compound	space group	system	method	remark	result	measured
Hf2O	P-3m1	-	DFT (r2SCAN)	-	calculated density 13.62 g/cm³; mean nearest-neighbour distance 2.299 angstrom; cell length a 3.197 angstrom; length of lattice vector c 5.137 angstrom; mean distance d_avg of the 3 nearest atoms from the Hf site 2.299 angstrom	-
MnCo3Ga4	P4/mmm	+1% uniaxial strain along [001]	PBEsol+SOC	-	magnetization M 0.24 μB per atom	-
CaPtLi2	P4/mmm	-	rev-vdW-DF2	-	formation energy -0.41 eV per atom	-
B2 RhGa	Pm-3m	-	DFT (r2SCAN)	-	calculated density 10.59 g/cm³; mean nearest-neighbour distance 2.601 angstrom; cell length a 3.003 angstrom; mean distance d_avg of the 8 nearest atoms from the Rh site 2.601 angstrom	a = 3.01 Å (CsCl type)
lanthanum cobalt antimonide La3CoSb	Pm-3m, No. 221	-	DFT (PBEsol)	-	formation energy -0.53 eV per atom	-
CdHgZn2S4	P3m1	-	TM	-	formation energy -0.53 eV per atom	-
Mg4ZnS2Te3	Imm2	-	DFT (r2SCAN)	-	calculated density 3.621 g/cm³; mean nearest-neighbour distance 2.525 angstrom; cell length a 4.304 angstrom; lattice constant b 21.51 angstrom; length of lattice vector c 6.037 angstrom; mean nearest-neighbour (NN) distance of tellurium for a coordination number of 4 2.753 angstrom	-
Cu2ZnSnS4	P-42m	-2.4% biaxial strain in the (001) plane	HSEsol	-	average volume per atom 19.0 Å³ per atom	unstrained Cu2ZnSnS4 (I-4): volume 20.02 Å³/atom (293 K, diffraction)
titanium vanadium ruthenium silicide TiVRu2Si4	P4/mmm, No. 123	on the lattice of TiVNi2Si4	LDA (VWN)	-	electronic DOS in a window of about ±0.2 eV centered on the Fermi energy 0.766 states/eV per atom; degree of spin polarisation around E_F 5.44 %; maximum spin magnetic moment on a single atom 0.387 Bohr magnetons	-
CsRb2NbSe3Te	Cm	+2% uniaxial strain along [010]	HISS	-	lowest zone-center optical phonon frequency (negative if imaginary) 25.89 cm-1	-
Ti2NbFe2Pd	I4/mmm	-	MS2	-	electronic DOS in a window of about ±0.4 eV centered on the Fermi energy 0.627 states/eV per atom	-
cesium copper cadmium sulfide CsCuCdS2	Cmme, No. 67	-	TPSS	doubtful	hole effective mass m_h* harmonically averaged over directions 1.433 m_e	-
intermetallic Mg3TaPd4	P4/mmm, No. 123	on the lattice of Mg3HfPd4	HSEsol	-	calculated energy gap 0.00 eV	-
wurtzite CdSe	P63mc	-	hybrid DFT (HSE06)	-	calculated energy gap 1.56 eV	band gap 1.74 eV (300 K)
barium strontium nickel silicide BaSr3Ni4Si4	I4mm, No. 107	at 4 GPa	DFT (PBEsol)	without LO-TO splitting	highest-frequency Γ mode without LO–TO splitting 347 cm-1	-
TiTaNb6	Amm2	-	DFT (PBEsol)	without LO-TO splitting	highest-frequency Γ mode without LO–TO splitting 227 cm-1	-
Al3AsP2	P3m1, No. 156	-	DFT (PBEsol)	-	formation energy -0.52 eV per atom	-
lithium scandium yttrium selenide Li2ScYSe4	P2/m, No. 10	-	DFT (PBEsol)	-	average volume per atom 21.1 Å³ per atom	-
intermetallic HfFeIrIn	F-43m, No. 216	+1.2% biaxial strain in the (110) plane	DFT (r2SCAN)	-	average volume per atom 16.2 Å³ per atom	-
cesium zinc phosphide CsZn4P3	P4/mmm, No. 123	+1.2% uniaxial strain along [001]	HSEsol	-	calculated minimum direct energy gap 0.868 eV	-
Mo2Pt3Ni	P-6m2	-	PET-OMat-S (machine-learned potential)	-	formation energy -0.13 eV per atom	-
ClF2IK2	I4mm, No. 107	-	hybrid DFT (HSE06)	-	average volume per atom 26.2 Å³ per atom	-
Br5Cs2MoO	I4mm, No. 107	-	MACE-MPA-0 (machine-learned potential)	-	average volume per atom 36.2 Å³ per atom	-
intermetallic MgYAuGa	F-43m, No. 216	-	r²SCAN+D3(BJ)	-	electronic DOS in a window of about ±0.2 eV centered on the Fermi energy 0.279 states/eV per atom; ⟨v_F⟩ 9.686 10⁵ m/s; isotropically averaged Drude plasma energy 5.971 eV; ρ × λ (directional average) 13.83 10⁻¹⁶ Ω m²	-
AlCa2GaO10Sb2	C2, No. 5	-	DFT (r2SCAN)	doubtful	hole effective mass m_h* harmonically averaged over directions 2.204 m_e	-
intermetallic V2Sn	I4/mmm, No. 139	-	AM05	-	electronic DOS in a window of about ±0.2 eV centered on the Fermi energy 0.702 states/eV per atom; ⟨v_F⟩ 3.176 10⁵ m/s	-
AgLaSeSrTe2	Cmcm, No. 63	-	hybrid DFT (HSE06)	-	calculated energy gap 1.65 eV	-
calcium iridium oxide CaIr2O6	P-31m, No. 162	-	PBEsol+SOC	doubtful	electronic DOS in a window of about ±0.2 eV centered on the Fermi energy 0.516 states/eV per atom; maximum spin magnetic moment on a single atom 0.005 Bohr magnetons	-
BeCd3Se2Te2	Pmm2	-	r²SCAN+D3(BJ)	-	lowest zone-center optical phonon frequency (negative if imaginary) 27.79 cm-1	-
CdHgMgTe4Zn	Cm, No. 8	-1% biaxial strain in the (010) plane	hybrid DFT (HSE06)	-	average volume per atom 33.0 Å³ per atom	-
Br2Cl4Cs2Hf	C2/m, No. 12	-	PET-OMAD-S (machine-learned potential)	-	compression modulus 12 GPa	-
yttrium vanadium boride YVB4	P6/mmm, No. 191	-	SCAN	-	average volume per atom 9.6 Å³ per atom	-